According to r2SCAN+SOC, orthorhombic Nb11Ta in Immm, no. 71 has a calculated band gap of 0.0 eV.
According to sX-LDA, a (110)-oriented tetragonal ULi4O5 surface in I4/m, no. 87 (slab thickness = 9.5 Å) has a calculated band gap of 3.8 eV.
At the PBEsol level, a (100)-oriented tetragonal InRh2La2 surface in P4/mbm, no. 127 (slab thickness = 7.6 Å) shows a calculated band gap of 0.0 eV.
According to LDA, a (100)-oriented orthorhombic IrAsTe surface in Pmn21, no. 31 (slab thickness = 9.8 Å) has a calculated band gap of 0.0 eV.
At the HSE06 level, PdNi4 in I4/mmm shows a calculated band gap of 0.0 eV.
At the HSE06 level, the (001) surface of Au3Cu2 in C2/m (8.9 Å film) shows a calculated band gap of 0.0 eV.
At the HSEsol level, monoclinic TiNbS2Se2 in C2/m, no. 12 shows a calculated band gap of 0.0 eV.
At the HSE06 level, WAs2 in C2/m shows a calculated band gap of 0.0 eV.
According to MS-B86bl, a (10-10)-oriented trigonal AlCu2 surface in P-3m1, no. 164 (slab thickness = 10.7 Å) has a calculated band gap of 0.0 eV.
According to BLYP, a (311)-oriented face-centered cubic Ag surface (slab thickness = 15.9 Å) has a calculated band gap of 0.0 eV. Experiment gives bulk Ag (Fm-3m) a band gap of 0 eV (a metal, no gap).
According to HSE06, Na2CdSiSe4 in I-42m has a calculated band gap of 2.8 eV.
At the HSEsol level, a (100) film of BaPt2Zn4 (about 8 Å thick (on the ordered crystal's own axes)) shows a calculated band gap of 0.0 eV.